Computed values

* rhombohedral Cu3 Nb1 S3 Se1 [R3m]: r²SCAN B/G 1.56, longitudinal wave velocity 4.17 km s⁻¹, speed of sound (transverse waves) 2.45 km s⁻¹, average sound velocity 2.72 km s⁻¹, T$_{Debye}$ 293 K, glass limit of κ$_{lat}$ 0.66 W/(m K)
* AgIn2SbTe2 [I-4m2]: r2SCAN+rVV10 B/G 2.83, longitudinal wave velocity 3.36 km s⁻¹, speed of sound (transverse waves) 1.65 km s⁻¹, average sound velocity 1.85 km s⁻¹, T$_{Debye}$ 170 K, glass limit of κ$_{lat}$ 0.35 W/(m K)
* monoclinic Bi1 In1 O6 Sr2 [P2$_1$/c]: r²SCAN B/G 2.07, longitudinal wave velocity 5.64 km s⁻¹, speed of sound (transverse waves) 3.05 km s⁻¹, average sound velocity 3.41 km s⁻¹, T$_{Debye}$ 419 K, glass limit of κ$_{lat}$ 1.1 W/(m K)
* tetragonal Fe3 Ru1 Zr4 [P4/mmm]: r²SCAN (remark: metallic, and in good metals electrons carry most of the heat) B/G 2.18, longitudinal wave velocity 5.39 km s⁻¹, speed of sound (transverse waves) 2.88 km s⁻¹, average sound velocity 3.22 km s⁻¹, T$_{Debye}$ 376 K, glass limit of κ$_{lat}$ 0.96 W/(m K)
* tetragonal Ga1 La5 Zn4 [P4/mmm]: r²SCAN (remark: metallic, and in good metals electrons carry most of the heat) B/G 1.88, longitudinal wave velocity 3.64 km s⁻¹, speed of sound (transverse waves) 2.03 km s⁻¹, average sound velocity 2.26 km s⁻¹, T$_{Debye}$ 226 K, glass limit of κ$_{lat}$ 0.48 W/(m K)
* tetragonal Fe2 Pt1 V1 [P4/mmm]: r²SCAN (remark: metallic, and in good metals electrons carry most of the heat) B/G 1.89, longitudinal wave velocity 5.23 km s⁻¹, speed of sound (transverse waves) 2.91 km s⁻¹, average sound velocity 3.24 km s⁻¹, T$_{Debye}$ 409 K, glass limit of κ$_{lat}$ 1.1 W/(m K)
* NZP-type calcium zirconium phosphate: r²SCAN B/G 2.07, longitudinal wave velocity 6.96 km s⁻¹, speed of sound (transverse waves) 3.77 km s⁻¹, average sound velocity 4.20 km s⁻¹, T$_{Debye}$ 512 K, glass limit of κ$_{lat}$ 1.3 W/(m K)
* trigonal Cl2 O6 S2 Zn1 [P$\bar{3}$]: r2SCAN+rVV10 B/G 1.26, longitudinal wave velocity 3.30 km s⁻¹, speed of sound (transverse waves) 2.05 km s⁻¹, average sound velocity 2.26 km s⁻¹, T$_{Debye}$ 257 K, glass limit of κ$_{lat}$ 0.60 W/(m K)
* CuGaCr4Te8 [F-43m]: r2SCAN+rVV10 (remark: metallic, and in good metals electrons carry most of the heat) B/G 2.18, longitudinal wave velocity 3.96 km s⁻¹, speed of sound (transverse waves) 2.11 km s⁻¹, average sound velocity 2.36 km s⁻¹, T$_{Debye}$ 238 K, glass limit of κ$_{lat}$ 0.52 W/(m K)
* IrGaSn [I4/mmm]: r²SCAN (remark: metallic, and in good metals electrons carry most of the heat) B/G 2.86, longitudinal wave velocity 4.27 km s⁻¹, speed of sound (transverse waves) 2.09 km s⁻¹, average sound velocity 2.34 km s⁻¹, T$_{Debye}$ 260 K, glass limit of κ$_{lat}$ 0.65 W/(m K)
* tetragonal Bi2 Hf1 Pd9 [P4/mmm]: r²SCAN (remark: metallic, and in good metals electrons carry most of the heat) B/G 3.61, longitudinal wave velocity 4.01 km s⁻¹, speed of sound (transverse waves) 1.80 km s⁻¹, average sound velocity 2.03 km s⁻¹, T$_{Debye}$ 236 K, glass limit of κ$_{lat}$ 0.65 W/(m K)
* cubic perovskite potassium nickel trifluoride: r2SCAN+U B/G 1.86, longitudinal wave velocity 6.10 km s⁻¹, speed of sound (transverse waves) 3.41 km s⁻¹, average sound velocity 3.80 km s⁻¹, T$_{Debye}$ 481 K, glass limit of κ$_{lat}$ 1.3 W/(m K); vs experimental value: longitudinal speed of sound = 6.049 km/s (cubic perovskite, 298 K, isotropic Hill average of measured single-crystal elastic constants, ultrasonic pulse), transverse speed of sound = 3.382 km/s (cubic perovskite, 298 K, isotropic Hill average of measured single-crystal elastic constants, ultrasonic pulse), Debye temperature = 479 K (295 K, from elastic constants, VRH average of room-temperature elastic constants of Rousseau et al.)